Calculated properties

1. tetragonal HfTiV₂Ge₂ in I4mm, tetragonal: optPBE-vdW theoretical band gap 0.0 eV
2. trigonal Ti₂Si₂MoC₅ in P3m1, trigonal: WC (remark: doubtful: it includes the strain energy of another functional's geometry) formation energy 0.1 eV per atom
3. tetragonal Mg₂ZrRh₄Ge in P4/mmm, tetragonal: HSE06 hybrid DFT theoretical band gap 0.0 eV
4. tetragonal K₂TcFCl₅ in I4mm, tetragonal: r2SCAN meta-GGA lattice constant a 7.071 Å, lattice constant c 8.908 Å, density 2.776 g/cm³, mean distance to the nearest neighbour 2.472 Å
5. tetragonal CoNi₄ in I4/mmm, tetragonal: PBEsol+SOC net magnetic moment 0.8 μB per atom
6. monoclinic BaAl₂ZrO₆ in P2₁/c, monoclinic, biaxial ε∥ = +2.4%, (001) plane: GGA-PBEsol mean electron effective mass 0.45 electron masses
7. β-MnO₂ in P4₂/mnm, tetragonal: r2SCAN meta-GGA largest spin moment on one atom 2.376 μB [experiment: ordered moment 2.34 μB (rutile, for Mn, neutron scattering)]
8. triclinic C₆Cl₈O₄ in P-1, triclinic, under 3 GPa: HSE06+D3 theoretical band gap 3.4 eV
9. rhombohedral MoAg in R-3m, rhombohedral: RPA@PBEsol (remark: doubtful: it includes the strain energy of another functional's geometry) formation energy 0.5 eV per atom
10. Hf6Co4Cu5Au in Amm2: HSE06 hybrid DFT density of states within about 0.4 eV of the Fermi level 0.396 states/eV per atom
11. triclinic SnPb₅O₈ in P-1, triclinic: DFT-LDA (remark: doubtful: it includes the strain energy of another functional's geometry) formation energy -1.4 eV per atom
12. hexagonal VCrCo₆ in P-6m2, hexagonal: r2SCAN-L (remark: doubtful: it includes the strain energy of another functional's geometry) formation energy 0.0 eV per atom